Simulation summary

[PBEsol] tetragonal indium aluminum arsenide (In2AlAs3) in I-4m2, No. 119, (100) face, 10.5 Å slab: calculated direct band gap = 0.907 eV
[PBEsol] orthorhombic tungsten molybdenum silicide (WMoSi4) in Cmme, No. 67: density of electronic states g(E) within roughly 0.4 eV on either side of the Fermi level = 0.117 states/eV per atom
[PBE] ScCuS2 in P3m1, (11-20) surface, 5.6 Å film: ionization potential = 4.96 eV
[PBEsol] trigonal Al3P2As in P3m1, No. 156: unit cell dimension a = 3.917 Å, c-axis lattice parameter = 9.595 Å, crystallographic density Dx = 2.836 g/cm3, mean distance to the closest neighbouring atom = 2.382 Å, minimum interatomic distance = 2.369 Å
[r2SCAN] ZB InP: speed of sound (longitudinal, polycrystalline) = 4.926 km/s, polycrystalline shear wave velocity = 2.702 km/s, Debye temperature derived from elastic moduli = 303.6 K [experiment: longitudinal speed of sound = 4.99 km/s, transverse speed of sound = 3.1 km/s, Debye temperature = 321 K (zincblende, 0 K)]
[TPSS] beta-Li3Sb, (110) face, 4.6 Å slab (remark: doubtful: it includes the strain energy of another functional's geometry): γ_surf = 0.53 J m⁻²
[PBE+D3(BJ)] trigonal WSSe in P3m1, No. 156, neutral vacant W site (site 1 of 4), supercell size: 36 atoms (remark: doubtful): M_tot per cell = 0.279 μB, maximum spin magnetic moment on a single atom = 0.048 μB
[r2SCAN] CdZnTe2 in P3m1: V/N = 31.8 Å^3/atom
[SevenNet-0 (machine-learned potential)] orthorhombic HfTi2Ni3Sn3 intermetallic in Imm2, No. 44: Hill-averaged shear modulus GH = 40.22 GPa, E_VRH = 109.5 GPa, highest Gamma-point phonon wavenumber of the calculated cell = 218.5 1/cm
[HSEsol] monoclinic scandium copper indium oxide (ScCu2InO4) in C2/m, No. 12, (010) face, 6.5 Å slab: E_vac − E_CBM = 3.32 eV
[HSE06@PBE] monoclinic gallium aluminum nitride (GaAlN2) in Cm, No. 8, (010) face, 7.9 Å slab: calculated direct band gap = 3.325 eV
[PBE+D3(BJ)] monoclinic TaBiS2Se2 in Cm, No. 8, 2D sheet, 1-layer slab: mean distance to the closest neighbouring atom = 2.575 Å, thickness excluding van der Waals radii = 3.496 Å, unit cell dimension a = 3.498 Å, b-axis length = 6.701 Å
[PBE] rhombohedral indium gallium aluminum antimonide (InGa4AlSb6) in R3, No. 146, neutral interstitial Cu atom, 24-atom simulation cell, with respect to the elemental phases (remark: doubtful: it includes the strain energy of another functional's geometry): formation energy E_f = 1.40 eV
[r2SCAN] monoclinic magnesium cadmium zinc oxide (MgCdZn4O6) in Cm, No. 8: calculated band gap Eg = 1.20 eV
[HSE06] rocksalt BaTe, (110) face, 12.3 Å slab: ionization potential = 4.30 eV [experiment: BaTe (cubic, Fm-3m): ionisation energy = 4.8 eV (298 K, photoelectric threshold)]
[BLYP] rhombohedral indium gallium telluride (InGaTe2) in R-3m, No. 166, (11-20) face, 6.4 Å slab: density of electronic states g(E) within roughly 0.2 eV on either side of the Fermi level = 0.316 states/eV per atom
[PET-OMAD-S (machine-learned potential)] monoclinic Cd2Mg2Se3S in Cm, No. 8: bulk modulus = 50 GPa
[PBE+D3(BJ)] tetragonal magnesium tin lead oxide (MgSn2PbO4) in I4mm, No. 107: C11 = 158.9 GPa, C12 = -1.90 GPa, C13 = 12.55 GPa, C33 = 28.30 GPa, C44 = 2.65 GPa, highest Gamma-point phonon wavenumber of the calculated cell = 554.2 1/cm
[PBEsol+SOC] SrAlGe in P-6m2, (11-20) surface, 6.4 Å film (remark: doubtful): density of electronic states g(E) within roughly 0.2 eV on either side of the Fermi level = 0.390 states/eV per atom
[optB88-vdW] trigonal niobium molybdenum selenide (NbMoSe4) in P-3m1, No. 164 (remark: doubtful): density of electronic states g(E) within roughly 0.4 eV on either side of the Fermi level = 0.389 states/eV per atom
[PBE] MoPt intermetallic, slab cut parallel to the (100) plane, thickness ≈ 11 Å, indexed as {0001} in the underlying hexagonal cell, Ti substituted for the outermost Mo: mean distance to the closest neighbouring atom = 2.713 Å, thickness excluding van der Waals radii = 8.978 Å, substituent–host nearest-neighbor distance in the film = 2.706 Å
[TPSS] hexagonal VSi2: density of electronic states g(E) within roughly 0.4 eV on either side of the Fermi level = 0.460 states/eV per atom
[rev-vdW-DF2] 2H-WS2 in P63/mmc, sheet, 1 layer: ionization potential = 5.91 eV [experiment: WS2 (R3m): ionisation energy = 5.74 eV (film, 1 layer)]
[LDA] Mg2CdZnO4 in Pmm2, neutral Zn vacancy, 32-atom cell (remark: doubtful: the moment doesn't fit the electron count, so bands are partly filled on this k-mesh): M_tot per cell = 0.906 μB, maximum spin magnetic moment on a single atom = 0.149 μB
[PBEsol] fluorite-type PtAl2 in Fm-3m, neutral Pt vacancy, 24-atom cell, Pt-rich: formation energy E_f = 3.70 eV
[PBE+D3(BJ)] MgZn3O4 in Cm, (010) surface, 4.9 Å film: E_vac − E_CBM = 3.95 eV
[PBE] cubic Si3As4 in P-43m, No. 215, neutral interstitial H atom, 28-atom cell, Si-rich growth conditions (remark: doubtful: it includes the strain energy of another functional's geometry): formation energy E_f = 1.46 eV
[PBE] MgPb2Br6 in P-31m: directional harmonic mean hole mass ⟨1/mh*⟩⁻¹ = 0.576 m0
[r2SCAN] In4GaP5 in R3m, (11-20) surface, 8.2 Å film: calculated direct band gap = 1.725 eV [experiment: bulk Ga0.2In0.8P (alloy, F-43m): band gap = 1.54 eV (single crystal, 300 K, direct, absorption)]
[r2SCAN] Sn5Ge3 in P-43m, As substituting for Ge, 1 in 12 (remark: doubtful): substitution energy = 0.11 eV
[PBEsol] Ti in Fm-3m, (110) surface, 8.6 Å film: γ_surf = 2.07 J m⁻² [experiment: Ti (phase not stated): mean surface energy = 1.7 J/m² (high temperature, printed temperature unit doubtful)]
[PBE] rhombohedral gallium aluminum oxide (GaAlO3) in R-3, No. 148, Ga-site Co, substituted fraction x = 1/8 (remark: doubtful: it includes the strain energy of another functional's geometry): substitution energy = 2.96 eV